Computed values

At the DFT-PBEsol level, AuCuTe (Cmcm) shows a formation energy of 0.08 eV per atom.
At the OFR2 level, LaOs2Cd2C (P4/mmm) shows a volume of 17.8 Å³ per atom.
At the DFT-r2SCAN level, MgMo5Se8 (F-43m) shows a lattice constant a of 10.65 Å, a density of 6.247 g/cm³ and a mean distance to the nearest neighbour of 2.445 Å.
At the DFT-r2SCAN level, FeAu (Pm-3m) (remark: not the ground state) shows a mean distance to the nearest neighbour of 2.710 Å, a lattice constant a of 3.129 Å and a shortest distance from Au to another atom of 2.710 Å.
According to DFT-r2SCAN, Pd2AgCu3 (P4/mmm) has a density of states within about 0.2 eV of the Fermi level of 0.218 states/eV per atom, a shear modulus (Hill average) of 40.28 GPa, a Young's modulus (Hill average) of 111.1 GPa, an energy relative to the I4/mmm structure of 5.30 meV/atom and a Poisson's ratio (Hill average) of 0.379.
At the r2SCAN+D3(BJ) level, NdBr3 (Cmcm) shows a volume of 29.7 Å³ per atom.
At the HSE06+D3 level, C8H8O2S2 (P-1) shows a volume of 10.6 Å³ per atom. In the lab, it shows a volume of 10.90 Å³/atom (293 K, diffraction).
According to DFT-PBEsol, Y2NiZn (P2_1/m) has a formation energy of -0.37 eV per atom.
At the MACE-MPA-0 (machine-learned potential) level, Mg6O5Se (C2/m) shows a lowest optical phonon at the zone centre (negative if imaginary) of -41.05 cm⁻¹.
At the DFT-r2SCAN level, Ag2GaBSe4 (Ama2) (remark: doubtful: it includes the strain energy of another functional's geometry) shows a formation energy of -0.25 eV per atom.
At the PBEsol0 level, CI3F (Pnma) shows a computed smallest direct gap of 3.567 eV.
According to DFT-PBEsol, La2Ga2ZnCd (P-3m1) (remark: without LO-TO splitting) has a highest zone-center phonon of 195 cm⁻¹.